* Ge₃O₁₁Pb₅ in P3: SCAN volume 17 A^3/atom [experiment: volume = 16.95 Å³/atom (298 K, diffraction)]
* perovskite CoHoO₃: B3LYP volume 10 A^3/atom [experiment: volume = 10.27 Å³/atom (diffraction)]
* stibnite Sb2S3 in Pnma: PBE0 unit cell dimension a 12.019 Å, lattice parameter b 3.820 Å, c-axis length 11.406 Å [experiment: a = 11.299, b = 3.828, c = 11.214 Å (173 K, diffraction, on the paper's own axes)]
* CaFeO₆Si₂ hedenbergite: revTPSS E_form -2.5 eV per atom [experiment: formation enthalpy = -678.9 kcal/mol, or -2.944 eV/atom (hedenbergite)]